Simulation summary

HgS in P63mc, +0.75% biaxial strain in the (0001) plane | DFT (PBE) | calculated band gap: 0.00 eV; vs experiment: unstrained HgS (hexagonal, P3121): band gap 2.0 eV (300 K)
CdSn3Cu2O6 in P4mm, No. 99, (001) in-plane biaxial strain of -0.75% | PBE+D3(BJ) | near-Fermi-level density of states (DOS, window half-width ≈ 0.4 eV): 0.249 states/eV per atom | spin polarization P close to the Fermi level: -2.90 % | E(ε) − E(0): 0.998 meV per atom | average of the two in-plane principal stresses (tension taken as positive): -1.571 GPa
ordered Ge1.5Si1.5N4 in P-6, No. 174, (0001) in-plane biaxial strain of -1% | DFT (PBEsol) | volume: 11.3 A^3/atom
Pb4SSe3 in Pmm2 | DFT-LDA (remark: doubtful: the gap is so narrow that the bands may be inverted) | directionally averaged hole effective mass (harmonic mean): 0.106 m0
Mg2TiSnO6 in R3 | rigid-ion Morse (force field) | volume: 11.0 A^3/atom
Ag3PS4 in I-42m, No. 121 | BLYP+D3(BJ) | calculated lowest direct band-gap energy E_dir: 1.381 eV; vs experiment: Ag3PS4 (Pmn21): optical gap 2.43 eV (at room temperature, by diffuse reflectance)
PbCl2, atomically thin sheet, biaxial in-plane strain ε = +3% | PET-OMat-S (machine-learned potential) | E(ε) − E(0): 6.618 meV per atom | average in-plane stress σ2D (+ tensile, − compressive): 0.608 N/m
Zn3S2Se in P-3m1 | DFT (r2SCAN) | volume: 17.1 A^3/atom
Nb3TaCo12 in P4/mmm | revPBE (remark: doubtful: it includes the strain energy of another functional's geometry) | formation enthalpy: -0.17 eV atom⁻¹
Ti2WMoAl12 in I4/mmm, No. 139, at 3 GPa | PET-MAD-S 1.6 (machine-learned potential) | volume: 14.7 A^3/atom
Na2V2O3S3 in R3, No. 146, in the unit cell of Na2Ta2O3S3 | DFT (PBE) | calculated band gap: 0.00 eV
ordered Ga1.5Al0.5O3 in R3, No. 146, (0001) in-plane biaxial strain of -0.8% | RPBE | calculated lowest direct band-gap energy E_dir: 3.844 eV; vs experiment: Ga1.5Al0.5O3 (alloy, monoclinic beta, C2/m): band gap 5.15 eV (film, XPS energy loss onset)